Computed values

formula; space group; system; theory; remark; result; experiment
alpha-Bi2O3; -; -; RPBE; -; E_form -1.06 eV atom⁻¹; formation enthalpy = -574 kJ/mol (monoclinic, 298 K)
chalcopyrite CuGaSe2; -; -; HSE06 hybrid DFT; -; "orientation-averaged shear modulus G 31.2 GPa; polycrystalline elastic modulus E 80.8 GPa; isotropic Poisson ratio ν 0.294; elastic stiffness constant C11 90.9 GPa; elastic stiffness constant C12 50.9 GPa; elastic stiffness constant C13 52.9 GPa"; -
monoclinic Na2O7Ti3; No. 11; -; r2SCAN meta-GGA; -; "lattice constant a 8.539 Å; length of lattice vector c 9.133 Å"; -
monoclinic CsSbSe2; No. 14; at the r2SCAN+rVV10 geometry; r2SCAN0; -; computed energy gap 2.75 eV; -
AlCV2 MAX phase; -; -; PBE0; -; average volume per atom 11.6 A^3/atom; -
anglesite (O4PbS); -; -; revPBE; -; "lattice constant a 8.864 Å; b 5.690 Å; length of lattice vector c 7.338 Å"; a = 8.48 Å (synchrotron powder XRD, on the paper's own axes)
orthorhombic bixbyite Mn2O3; -; -; r2SCAN+D3; in its own antiferromagnetic order; total magnetic moment per atom 0.00 μB/atom; -
HoVO4; I41/amd; -; PBE0; -; average volume per atom 13.1 A^3/atom; volume = 13.30 Å³/atom (diffraction)
rock-salt ClRb; No. 225; -; LAK; -; E_form -2.31 eV atom⁻¹; formation enthalpy = -435.4 kJ/mol (298 K)
Bi2MnTe4; R-3m; -; revTPSS; -; "lattice constant a 4.290 Å; length of lattice vector c 41.748 Å"; a = 4.314, c = 40.741 Å
double perovskite Cl6Cs2FeNa; -; -; optB86b-vdW; in its own antiferromagnetic order; total magnetic moment per atom 0.00 μB/atom; -
karelianite (O3V2); -; -; vdW-DF3-opt2; -; "lattice constant a 4.812 Å; length of lattice vector c 14.253 Å"; a = 4.955 Å (corundum)